Calculated properties

Li6Cu9(PO4)8 (space group #2) by r²SCAN+U -> theoretical band-gap energy 1.99 eV
MnC4H2N8·6H2O (space group P-1) by HSE -> theoretical band-gap energy 2.14 eV
Zr3Mn4Ge4 (space group #71) by r²SCAN -> theoretical band-gap energy 0.00 eV
chalcopyrite CuGaTe2 (space group #122) by r²SCAN -> theoretical band-gap energy 0.71 eV; vs measured: band gap = 1.24 eV (chalcopyrite, direct)
BaPtO3 (space group P63mc) by HSE -> theoretical band-gap energy 3.73 eV
Rb3BAs2 (space group #15) by an optimally tuned hybrid with spin-orbit coupling -> theoretical band-gap energy 2.64 eV
Mg2Si5N8 (space group #9) by HSE -> theoretical band-gap energy 4.71 eV
Li2Ca2P6O18·8H2O (space group #2) by HSE -> theoretical band-gap energy 7.42 eV
LiTlS (space group P4/nmm) by r²SCAN -> theoretical band-gap energy 1.32 eV
Al2Si2O7 (space group #15) by GW (G0W0 from r²SCAN) -> theoretical band-gap energy 8.88 eV
ilmenite-type MgGeO3 by r²SCAN -> theoretical band-gap energy 4.86 eV; vs measured: MgGeO3 (Pbca): optical gap = 5.68 eV (polycrystal, 295 K, diffuse reflectance)
Sc3CuGa2 (space group #164) by r²SCAN -> theoretical band-gap energy 0.00 eV
Ba3NiO4 (space group Pnnm) by HSE -> theoretical band-gap energy 3.17 eV
LaAuTe2 (space group #156), spin-paired calculation by r²SCAN -> theoretical band-gap energy 0.46 eV
RbCu2I3 (space group #63) by HSE -> theoretical band-gap energy 3.59 eV
Li2MnWO6 (space group #146) by r²SCANh -> theoretical band-gap energy 2.66 eV
marcasite-type RuP2 by r²SCAN -> theoretical band-gap energy 0.62 eV; vs measured: optical gap = 0.8 eV (single crystal, 298 K, contains 0.85 wt% Sn from flux, optical absorption edge)
FeIr8 (space group #139) by r²SCAN -> theoretical band-gap energy 0.00 eV
CdAs2 (space group #98) by r²SCAN+rVV10 -> theoretical band-gap energy 0.62 eV; vs measured: band gap = 1.0 eV (298 K)
RuAsSe (space group P21/c) by G0W0 with spin-orbit coupling -> theoretical band-gap energy 0.97 eV
HfGe2O6 (space group #15) by TASK -> theoretical band-gap energy 5.94 eV
GaVO4 (space group P2/c) by HSE -> theoretical band-gap energy 2.82 eV
Ti2Sn3O10 (space group P21) by HSE -> theoretical band-gap energy 3.49 eV
(HPOCl3)(AsF6) (space group #62) by HSE -> theoretical band-gap energy 6.94 eV